| crystal | space group | system | functional | result | experiment |
|---|---|---|---|---|---|
| rhombohedral Tl$_2$MgO$_2$ | R-3m, #166 | - | r2SCAN+rVV10 | ρ 9.29 g/cm^3; E$_{coh}$ 3.96 eV/atom | - |
| tetragonal Mn$_3$Rh$_4$Ge | I4/mmm, #139 | - | DFT (r2SCAN) | ρ 9.73 g/cm^3; formation energy ΔE$_{cp}$ relative to the most competing phases -3 meV/atom; E$_{coh}$ 4.96 eV/atom; DOS at the Fermi level 0.52 per eV per atom | - |
| monoclinic BaFe$_2$O$_4$·H$_2$O | Cm, #8 | - | r2SCAN+rVV10 | atomic volume 12.0 Å^3/atom | - |
| orthorhombic Ti$_3$Nb$_6$Se | Cmcm, #63 | - | r2SCAN+rVV10 | net spin moment 0.00 μ_B/atom | - |
| tetragonal ErFe4P2 | P42/mnm | - | DFT (r2SCAN) | atomic volume 13.7 Å^3/atom | - |
| Ba2LaNbO6 | P21/c | - | hybrid DFT (HSE06) | E$_f$ -3.11 eV/atom | - |
| rhombohedral InGaS$_3$ | R3m, #160 | - | hybrid DFT (HSE06) | calculated minimum direct band gap 1.98 eV | InGaS3 (P61): band gap = 2.73 eV (imaging spectroscopic ellipsometry) |
| alpha-quartz GeO2 | P3121 | no spin | DFT (r2SCAN) | E$_f$ -1.76 eV/atom | GeO2 (hexagonal, P3121): formation enthalpy = -551 kJ/mol (298 K) |
| tetragonal NpSi$_2$ | I4$_1$/amd, #141 | - | DFT (PBEsol) | net spin moment 0.00 μ_B/atom | - |
| Tl2CdSnS4 | I-42m | - | DFT (r2SCAN) | atomic volume 26.2 Å^3/atom | - |
| RbK2SmV2O8 | P-3m1 | - | r2SCAN+rVV10 | ρ 3.84 g/cm^3; formation energy ΔE$_{cp}$ relative to the most competing phases 15 meV/atom | - |
| YPI | P21/c | - | rVV10 | ρ 4.37 g/cm^3 | - |
| monoclinic CsTaSe$_6$ | C2, #5 | - | r2SCAN+rVV10 | atomic volume 30.9 Å^3/atom | - |
| monoclinic KAlF$_4$ | P2/c, #13 | - | DFT (r2SCAN) | atomic volume 14.4 Å^3/atom | KAlF4 (P4/mbm): volume = 13.06 Å³/atom (diffraction) |
| 413 MAX phase AlTi$_4$N$_3$ | - | - | DFT (r2SCAN) | shear modulus 163.6 GPa; Young modulus 391 GPa | shear modulus = 127 GPa, Young's modulus = 310 GPa (polycrystal, under 1 vol% TiN) |
| RuIrCu2Zn4 | Amm2 | - | DFT (r2SCAN) | atomic volume 12.9 Å^3/atom | - |
| KMn2Se3 | C2/m | - | hybrid DFT (HSE06) | calculated E$_g$ 2.26 eV | - |
| MgSiF6 | R-3 | - | r2SCAN+rVV10 | net spin moment 0.00 μ_B/atom | - |
| orthorhombic V$_2$AlB$_2$ | Cmmm, #65 | without spin polarization | DFT (r2SCAN) | B$_0$ 199 GPa | - |
| cubic Mn$_4$B$_6$O$_{13}$ | I-43m, #217 | - | r2SCAN+U | B$_0$ 183 GPa | - |
| monoclinic La$_2$O(CN$_2$)$_2$ | C2/c, #15 | - | DFT (r2SCAN) | ρ 4.96 g/cm^3; formation energy ΔE$_{cp}$ relative to the most competing phases -2 meV/atom; E$_{coh}$ 6.48 eV/atom | - |
| orthorhombic Cu$_2$WO$_4$ | Fmm2, #42 | - | hybrid DFT (HSE06) | calculated minimum direct band gap 1.46 eV; ρ 6.67 g/cm^3; formation energy ΔE$_{cp}$ relative to the most competing phases 25 meV/atom | Cu2WO4 (P1): band gap = 1.97 eV (powder, diffuse reflectance) |
| cinnabar-type HgSe | P3221 | - | hybrid DFT (HSE06) | calculated minimum direct band gap 1.49 eV | HgSe (F-43m): band gap = 0.0 eV (zero-gap material) |
| trigonal ZrBr | P3m1, #156 | - | DFT (PBE) | E$_f$ -0.97 eV/atom | - |